We ran OFR2 on Ba2SrFeS6 (space group I4/m) (remark: doubtful: it includes the strain energy of another functional's geometry) and found that its formation energy per atom is -1.29 eV per atom. We ran rev-vdW-DF2 on C<sub>4</sub>H<sub>6</sub>N<sub>10</sub> (space group P2<sub>1</sub>/c, #14) (remark: doubtful: it includes the strain energy of another functional's geometry) and found that its formation energy per atom is 0.03 eV per atom. When HfVSe<sub>2</sub>Te<sub>2</sub> (space group Cm, #8) is calculated with LDA (remark: doubtful: it includes the strain energy of another functional's geometry), the formation energy per atom is -0.74 eV per atom. We ran WC on AgCuCdSiSe<sub>4</sub> (space group I-4, #82) and found that its formation energy per atom is -0.33 eV per atom. We ran optPBE-vdW on Np<sub>2</sub>Rh<sub>2</sub>Zn (space group P4/mbm, #127) and found that its formation energy per atom is -0.29 eV per atom. We ran vdW-DF-cx on MoAg<sub>4</sub> (space group I4/mmm, #139) (remark: doubtful: it includes the strain energy of another functional's geometry) and found that its formation energy per atom is 0.24 eV per atom. We ran SG4 on SrPtSn (space group P2<sub>1</sub>3, #198) and found that its formation energy per atom is -0.76 eV per atom. We ran SevenNet-0 (machine-learned potential) on Cs<sub>2</sub>Zn<sub>2</sub>BiP (space group P-6m2, #187) and found that its formation energy per atom is -0.27 eV per atom. When Cu5WSi4 (space group P4/mmm) is calculated with PET-OMat-S (machine-learned potential), the formation energy per atom is 0.26 eV per atom. When LaInCaTe<sub>3</sub> (space group Cmcm, #63) is calculated with HSE06, the formation energy per atom is -1.23 eV per atom. We ran PET-OMat-S (machine-learned potential) on GeSnSTe (space group I-4m2) and found that its formation energy per atom is -0.16 eV per atom. When C<sub>2</sub>H<sub>6</sub>Zn (space group P2<sub>1</sub>/c, #14) is calculated with rVV10, the formation energy per atom is -0.10 eV per atom. We ran optB88-vdW on Pb<sub>2</sub>SiGe<sub>2</sub> (space group R3m, #160) (remark: doubtful: it includes the strain energy of another functional's geometry) and found that its formation energy per atom is 0.29 eV per atom. We ran HSE06 on MgY2Ag (space group P4/mmm) (remark: doubtful: it includes the strain energy of another functional's geometry) and found that its formation energy per atom is -0.25 eV per atom. When K<sub>5</sub>AgO<sub>2</sub>Te (space group P4/mmm, #123) is calculated with MACE-MPA-0 (machine-learned potential), the formation energy per atom is -1.08 eV per atom. When LaRuMnSi<sub>2</sub> (space group I-4m2, #119) is calculated with LDA (remark: doubtful), the formation energy per atom is -0.68 eV per atom. When SnZn5Se2Te4 (space group P3m1) is calculated with HSE06, the formation energy per atom is -0.55 eV per atom. When Sc<sub>2</sub>TiN<sub>3</sub> (space group Cmmm, #65) is calculated with MACE-MPA-0 (machine-learned potential), the formation energy per atom is -1.90 eV per atom. We ran PET-OMat-S (machine-learned potential) on Mn<sub>4</sub>Hg<sub>2</sub>S<sub>5</sub>Se (space group P3m1, #156) and found that its formation energy per atom is -0.39 eV per atom. We ran RPA@r2SCAN on NbO (space group P-6m2) and found that its formation energy per atom is -1.59 eV per atom. Experiment gives NbO (Pm-3m) a formation enthalpy of -419.7 kJ/mol (298 K, Kubaschewski thermochemical tables). We ran RPA@PBEsol on Fe<sub>6</sub>Si (space group R-3m, #166) (moments aligned ferromagnetically) (remark: doubtful: it includes the strain energy of another functional's geometry) and found that its formation energy per atom is -0.14 eV per atom. We ran PBEsol on Pd<sub>6</sub>PtGe<sub>4</sub> (space group P3m1, #156) and found that its formation energy per atom is -0.42 eV per atom. When Pb4CdS3Se2 (space group I4/mmm) is calculated with PBEsol, the formation energy per atom is -0.51 eV per atom. When Y<sub>4</sub>SnPTe<sub>2</sub> (space group Imma, #74) is calculated with PBEsol, the formation energy per atom is -1.29 eV per atom. We ran r2SCAN on Sr<sub>3</sub>CaO (space group Pm-3m, #221) and found that its formation energy per atom is -1.01 eV per atom. When Hg<sub>3</sub>Zn<sub>4</sub>Te<sub>7</sub> (space group R3m, #160) (R3m site ordering, fraction of unlike pairs = 29%) is calculated with PBEsol, the formation energy per atom is -0.27 eV per atom. We ran PBEsol on CsAuTe (space group Cmcm, #63) and found that its formation energy per atom is -0.62 eV per atom. We ran PET-OMat-S (machine-learned potential) on Ag2Ir5 (space group I4/mmm) and found that its formation energy per atom is 0.12 eV per atom. When HfZrNbSe<sub>6</sub> (space group P3m1, #156) is calculated with LAK (remark: doubtful: it includes the strain energy of another functional's geometry), the formation energy per atom is -0.74 eV per atom. We ran PET-MAD-S 1.6 (machine-learned potential) on NaAuSe (space group Cmcm, #63) and found that its formation energy per atom is -0.73 eV per atom. When NaCN (space group R3m, #160) is calculated with PBEsol, the formation energy per atom is -0.05 eV per atom. As measured, NaCN (Fm-3m) has a formation enthalpy of -87.49 kJ/mol, or -0.3023 eV/atom (298 K). We ran PET-OMat-S (machine-learned potential) on HgCd<sub>3</sub>Se<sub>3</sub>Te (space group P3m1, #156) and found that its formation energy per atom is -0.48 eV per atom.